Task: estimate the r2SCAN meta-GGA result for In3CuN2S2 [#115].
Answer: volume 18.2 Å³ per atom

Q: What does AM05 give for GaAl2P3 [P3m1] (-2.4% uniaxial strain along [0001])?
A: The volume is 20.1 Å³ per atom.

Q: What does HISS give for Pt4CrV [#47] (remark: doubtful)?
A: The volume is 15.1 Å³ per atom.

Task: estimate the TM result for half-Heusler IrNbGe [#216] (+1.5% [111] uniaxial strain).
Answer: volume 17.7 Å³ per atom
In experiments on unstrained IrNbGe (Pnma), the volume is 15.52 Å³/atom (diffraction).

Q: What does DFT (PBEsol) give for Pt10RhIr [#139] (under 3 GPa)?
A: The volume is 14.7 Å³ per atom.

Q: What does HISS give for ScZrCoZn [P4mm]?
A: The volume is 17.8 Å³ per atom.

Task: estimate the r2SCAN meta-GGA result for FeB2 [#59].
Answer: volume 7.6 Å³ per atom
Experimentally, FeB2 (P6/mmm) has a volume of 8.12 Å³/atom (diffraction).

Task: estimate the CHGNet 0.3.0 (machine-learned potential) result for cubic antiperovskite SnCa3O (-3% [111] uniaxial strain).
Answer: volume 22.8 Å³ per atom
In the lab, unstrained SnCa3O (Pm-3m) shows a volume of 22.59 Å³/atom (diffraction).

Task: estimate the r2SCAN meta-GGA result for In3P2Sb [#44].
Answer: volume 28.6 Å³ per atom

Task: estimate the DFT-LDA result for MgSc2Se4 [R-3m].
Answer: volume 26.0 Å³ per atom

Task: estimate the PET-OMat-S (machine-learned potential) result for NbTa2GeSi5 [#5].
Answer: volume 15.0 Å³ per atom

Q: What does rSCAN give for CsLaS2 [R3m]?
A: The volume is 32.8 Å³ per atom.

Q: What does r2SCAN meta-GGA give for GaIn5As2Sb4 [#5] (biaxial ε∥ = +1.5%, (001) plane)?
A: The volume is 32.3 Å³ per atom.

Task: estimate the DFT (PBEsol) result for AlZn2NaTe4 [#121].
Answer: volume 30.7 Å³ per atom

Task: estimate the MACE-MPA-0 (machine-learned potential) result for ZnCdBe2Te4 [#156].
Answer: volume 27.9 Å³ per atom

Q: What does HSEsol give for Hg4Cd3ZnMg4 [#215]?
A: The volume is 23.1 Å³ per atom.